* CsKPdCl4 (Pmmm), -1.5% biaxial strain in the (001) plane: DFT (PBEsol) (remark: without LO-TO splitting) highest-frequency Γ mode without LO–TO splitting 335 cm⁻¹
* ZnCd2Se3 (P3m1), under uniaxial strain of -2% in the [0001] direction: HSE06 hybrid DFT calculated Eg 1.65 eV [experimental value: unstrained ZnCd2Se3 (alloy, P63mc): band gap = 1.99 eV (295 K, photoluminescence)]
* delafossite PdCoO2 (R-3m): DFT-LDA electronic density of states near the Fermi level (within about 0.2 eV) 0.152 states/eV per atom, mean Fermi speed 5.578 10⁵ m/s
* Pt3Cu2Ge (Cmmm): vdW-DF3-opt2 electronic density of states near the Fermi level (within about 0.2 eV) 0.315 states/eV per atom
* BAl4N2As3 (I-4m2): DFT (PBEsol) V/N 15.2 Å³/atom
* Nb5Zn (P-62m): DFT (PBEsol) (remark: without LO-TO splitting) highest-frequency Γ mode without LO–TO splitting 233 cm⁻¹
* BaPt3Ag2 (P6/mmm), on the lattice of BaPt3Cu2: DFT (PBEsol) lowest zone-center optical phonon frequency (negative if imaginary) 50.65 cm⁻¹
* LaYAg2 (Amm2): DFT (PBEsol) ρ(300 K) 69.1 uOhm cm
* MgGeP2 (magnesium germanium phosphide) (I-42d), (100) plane strained biaxially by +2%, remaining dimensions unchanged: DFT-LDA energy difference ΔE with respect to the unstrained lattice 7.998 meV atom⁻¹, half-trace of the in-plane stress tensor (compression negative) 2.909 GPa
* CoTe5 (P2/m), at 2 GPa: BEEF-vdW V/N 28.2 Å³/atom
* MgRh2In (Fm-3m): DFT-LDA lowest zone-center optical phonon frequency (negative if imaginary) 171.8 cm⁻¹
* Ca6Mg2C (Fm-3m): r2SCAN meta-GGA V/N 32.5 Å³/atom
* ordered SnS0.8Te0.2 (R-3m): HSE06 hybrid DFT calculated Eg 0.00 eV
* HfZr4MoN6 (P3m1): r2SCAN meta-GGA V/N 11.6 Å³/atom
* ZrRu2Ge (P4/mmm): DFT (PBEsol) heat of formation -0.56 eV/atom
* Ga2AlN3 (P3m1): QSGW calculated Eg 4.53 eV [experimental value: Ga2AlN3 (alloy, P63mc): band gap = 4.09 eV (film, photoluminescence peak)]
* Hf2SSe2Te (P3m1): HSE12s calculated Eg 0.00 eV
* rock-salt BaO (Fm-3m): rigid-ion Morse (force field) V/N 20.8 Å³/atom
* In2AlNP2 (I-4m2): DFT (PBEsol) (remark: without LO-TO splitting) highest-frequency Γ mode without LO–TO splitting 469 cm⁻¹
* Ga2IClBr4 (P1): r2SCAN+D3(BJ) lowest zone-center optical phonon frequency (negative if imaginary) 58.18 cm⁻¹
* ordered Hf0.25Zr0.75Ag2 (Immm), cell parameters taken from HfZr3Pd8: DFT (PBEsol) electronic density of states near the Fermi level (within about 0.4 eV) 0.463 states/eV per atom
* ordered AlP0.5Sb0.5 (Pmc2_1): PET-MAD-S 1.6 (machine-learned potential) V/N 24.7 Å³/atom
* ScZrTe (P4/nmm): DFT-LDA electronic density of states near the Fermi level (within about 0.2 eV) 0.678 states/eV per atom
* Na3InP2 (Ibam), biaxial ε∥ = -3%, (001) plane: r2SCAN meta-GGA V/N 23.9 Å³/atom [experimental value: unstrained Na3InP2 (P21/c): volume = 22.15 Å³/atom (diffraction)]
* SrZn3Al4 (P4/mmm): DFT (PBEsol) bulk modulus B0 68 GPa
* WMoSiGe3 (Cm): HSE06 hybrid DFT V/N 14.5 Å³/atom
* TlGaAlP3 (P3m1): DFT (PBEsol) electron band mass 0.07 m_e
* SrAgSi3 (I4mm): r2SCAN-L (remark: doubtful: it includes the strain energy of another functional's geometry) heat of formation -0.12 eV/atom
* GaAlO3 (Pmn2_1): HSE06+BSE binding energy Eb of the lowest-energy direct exciton 0.880 eV, EX (lowest bright state) 3.532 eV, n at 589 nm including e–h interaction 1.694
* SrNb2Cu2 (I4/mmm): HISS calculated Eg 0.00 eV
* LiTi2As3 (P-4m2): rSCAN electronic density of states near the Fermi level (within about 0.2 eV) 0.391 states/eV per atom
* ZnMoO4 (zinc molybdate) (I4_1/a), at p = 8 GPa: TM V/N 10.3 Å³/atom [experimental value: ZnMoO4 (P-1) at ambient pressure: volume = 14.27 Å³/atom (diffraction)]